When monoclinic Ag₂Cr₂RhS₆ (No. 12) is calculated with r2SCAN, the partial DOS of Ag 4d states at E_F per eV and Ag atom is 0.013, the partial DOS of Cr 3d states at E_F per eV and Cr atom is 0.19, the partial DOS of Rh 4d states at E_F per eV and Rh atom is 0.083 and the partial DOS of S 3p states at E_F per eV and S atom is 0.15.
When trigonal CuFIK (No. 156) is calculated with r2SCAN+rVV10, the distance between the nearest copper and fluorine atoms is 2.01 Å, the distance between the nearest potassium and fluorine atoms is 2.53 Å and the distance between the nearest copper and iodine atoms is 2.59 Å.
We ran r2SCAN on monoclinic Mg₇Rh₃ (No. 12) and found that its partial DOS of Rh 4d states at E_F per eV and Rh atom is 0.59.
We ran r2SCAN on MgAg5Zn2Ga (Cmc21) and found that its density of states at the Fermi level is 0.29 per eV per atom.
We ran r2SCAN on hexagonal B₂InNb₄P (No. 187) and found that its reflectivity for light of wavelength 450 nm is 50 %, its reflectivity for light of wavelength 550 nm is 49 %, its reflectivity for light of wavelength 633 nm is 48 % and its reflectivity for light of wavelength 650 nm is 49 %.
When rhombohedral Cu₁₆MgY₂ (No. 160) is calculated with r2SCAN, the ρλ along the worst axis is 12.1 ×10⁻¹⁶ Ω m².
We ran r2SCAN+rVV10 on Hg3ZrSe2Cl6 (P21/c) and found that its m_e* is 1.20 m₀.
When orthorhombic CrHfMn (No. 74) is calculated with r2SCAN, the partial DOS of Hf 5d states at E_F per eV and Hf atom is 0.77, the partial DOS of Cr 3d states at E_F per eV and Cr atom is 0.66 and the partial DOS of Mn 3d states at E_F per eV and Mn atom is 0.62.
We ran r2SCAN+rVV10 on orthorhombic Cs₆SeTe₂ (No. 71) and found that its E_f is -1.25 eV atom⁻¹.
We ran r2SCAN+U on tetragonal F₅FeNaORb₂ (No. 107) and found that its average Bader volume of Rb is 23.1 Å^3, its average Bader volume of Na is 8.0 Å^3, its average Bader volume of Fe is 6.7 Å^3, its average Bader volume of O is 15.2 Å^3 and its average Bader volume of F is 14.4 Å^3.
When Ba4FeGa2S6F4 (Pnma) is calculated with r2SCAN, the electric field gradient V_zz at Fe is 17.2 ×10²¹ V/m² and the EFG asymmetry parameter η at the Fe site is 0.18.
We ran r2SCAN on cubic IrLuO₆Ra₂ (No. 225) and found that its unscreened plasma energy of the conduction electrons is 1.59 eV, its lowest volume plasmon energy E_p is 0.93 eV, its transparency bandwidth above the plasmon resonance is 0.94 eV, its solar-weighted absorptance of an optically thick sample is 78 %, its T_lum (film thickness 10 nm) is 71 % and its absorptive part ε_2 of the interband dielectric function averaged from 800 to 2500 nm is 0.36.
We ran r2SCAN on orthorhombic ClNd₃O₈Si₂ (No. 62) and found that its average volume per atom is 14.7 Å3/atom. In experiments on ClNd3O8Si2 (Pnma), the volume is 14.52 Å³/atom (diffraction).
We ran r2SCAN on orthorhombic NbNi₆Sb (No. 25) and found that its n(Sb 5p) per atom summed over filled states is 3.6 and its E_F-referenced center of mass of the occupied Sb 5p partial DOS is -5.46 eV.
We ran r2SCAN on MnNi3Zn4 (Immm) (remark: metallic, and in good metals electrons carry most of the heat) and found that its bulk/shear modulus ratio is 2.70, its longitudinal sound velocity is 5.10 km s⁻¹, its transverse wave speed c_T is 2.54 km s⁻¹, its average elastic wave velocity v_m is 2.85 km s⁻¹, its Debye characteristic temperature is 368 K and its lower limit of lattice thermal conductivity is 1.1 W/(m K).
When monoclinic C₂Ca₂Mn₂N (No. 12) is calculated with r2SCAN, the distance between the nearest manganese and nitrogen atoms is 1.83 Å, the distance between the nearest manganese and carbon atoms is 1.93 Å and the distance between the nearest calcium and nitrogen atoms is 2.42 Å.
We ran r2SCAN on orthorhombic Au₃CuLa (No. 63) and found that its ε_2^inter(3 eV) is 11 and its ε_2^inter(5 eV) is 6.9.
We ran r2SCAN on Zr3InN (P4/mbm) (remark: metallic, and in good metals electrons carry most of the heat) and found that its bulk/shear modulus ratio is 2.72, its longitudinal sound velocity is 5.45 km s⁻¹, its transverse wave speed c_T is 2.71 km s⁻¹, its average elastic wave velocity v_m is 3.04 km s⁻¹, its Debye characteristic temperature is 343 K and its lower limit of lattice thermal conductivity is 0.87 W/(m K).
When monoclinic Ba₃CeN₆Th₂ (No. 12) is calculated with r2SCAN, the hole mass 18° off the a-axis is 0.62 m₀, the hole effective mass along b is 0.71 m₀ and the m_h* (18° from c*) is 0.81 m₀.
When tetragonal Rh₂TaTi (No. 123) is calculated with r2SCAN, the single-crystal elastic constant C11 is 393 GPa, the single-crystal elastic constant C12 is 122 GPa, the single-crystal elastic constant C13 is 179 GPa, the single-crystal elastic constant C33 is 364 GPa, the single-crystal elastic constant C44 is 92.3 GPa and the single-crystal elastic constant C66 is 53.4 GPa.
When monoclinic Cu₅Ge₂S₇ (No. 5) is calculated with r2SCAN, the distance between the nearest germanium and sulfur atoms is 2.24 Å and the distance between the nearest copper and sulfur atoms is 2.26 Å.
When triclinic C₁₂H₁₀Br₄Hg₂N₄ (No. 2) is calculated with r2SCAN+rVV10, the single-crystal elastic constant C11 is 18.5 GPa, the single-crystal elastic constant C12 is 7.5 GPa, the single-crystal elastic constant C13 is 12.8 GPa, the single-crystal elastic constant C22 is 30.7 GPa, the single-crystal elastic constant C23 is 8.1 GPa and the single-crystal elastic constant C33 is 24.8 GPa.
When tetragonal Ag₂Nb₃ (No. 139) is calculated with r2SCAN, the electric field gradient V_zz at Ag is -2.02 ×10²¹ V/m² and the EFG asymmetry parameter η at the Ag site is 0.00.
We ran r2SCAN on Ce2Zn5Pb (Cmcm) and found that its L* value is 76, its color coordinate a* is 3, its b* is 0.00 and its C* (CIELAB color) is 3.